HSE06 hybrid DFT run on MnPSe₃ (R3̄), on the r2SCAN+rVV10 structure finished: computed smallest valence-to-conduction band separation at the same k-point = 2.43 eV; vs experiment: optical gap = 2.5 eV
RPBE run on hcp Cd (P6₃/mmc) finished: speed of sound for longitudinal waves = 2.35 km s⁻¹, S-wave velocity VS = 1.06 km s⁻¹, Debye temp. = 121 K; vs experiment: longitudinal speed of sound = 2.78 km/s (plate (bulk) velocity), transverse speed of sound = 1.5 km/s (polycrystal, 293 K), Debye temperature = 168 K (from elastic constants)
HSE06, corrected for spin-orbit coupling run on Cu₂ZnSnSe₄ (I4̄2m) finished: computed Eg = 0.61 eV; vs experiment: Cu2ZnSnSe4 (kesterite, I-4): band gap = 1.0 eV (approximate value)
r2SCAN with independent particles and r2SCAN's gap run on Eu₂W₃O₁₂ (C2/c), on the r2SCAN structure (remark: at long wavelengths) finished: refractive index n = 2.29, n_max − n_min = 0.143
BLYP run on orthorhombic CsPbBr₃ (Pnma) finished: length of lattice vector a = 8.704 Å, b = 12.128 Å, length of lattice vector c = 8.481 Å; vs experiment: a = 5.874 Å (perovskite, on the paper's own axes)
optB88-vdW run on CdCl2-type MnCl₂ finished: length of lattice vector a = 3.669 Å, length of lattice vector c = 17.443 Å; vs experiment: a = 3.686 Å (CdCl2 type)
MS2 run on wurtzite ZnS finished: shear modulus of a randomly oriented polycrystal = 34.6 GPa, orientation-averaged Young's modulus = 90.8 GPa, aggregate Poisson's ratio = 0.312, C11 = 129 GPa, C12 = 61.6 GPa, C13 = 47.6 GPa; vs experiment: shear modulus = 33.3 GPa (single crystal), Young's modulus = 87.3 GPa (single crystal), Poisson's ratio = 0.31 (single crystal), C11 = 131.2 GPa, C12 = 66.3 GPa, C13 = 50.9 GPa
B3LYP run on spinel CdCr₂O₄ (Fd3̄m) (remark: without LO-TO splitting) finished: highest Γ-point phonon frequency = 688 1/cm; vs experiment: highest zone-centre phonon = 647 cm⁻¹ (cubic spinel, single crystal, 290 K, Raman scattering)